compound	space group	case	functional	theoretical energy gap [eV]	experiment
Cd5Hg3S8	P3m1	P3m1 order with 25% unlike pairs	HSE06	1.06	-
Ruddlesden-Popper Ca3Ti2O7	-	-	PBEsol	2.53	band gap 3.94 eV (single crystal, 300 K, optical absorption)
SnHgSe2	P3m1	-	PBEsol0	0.96	-
Ca3GeO	Imma	+1.5% uniaxial strain along [010]	r2SCAN	0.32	unstrained Ca3GeO (Imma): band gap 0.8 eV (powder, diffuse reflectance)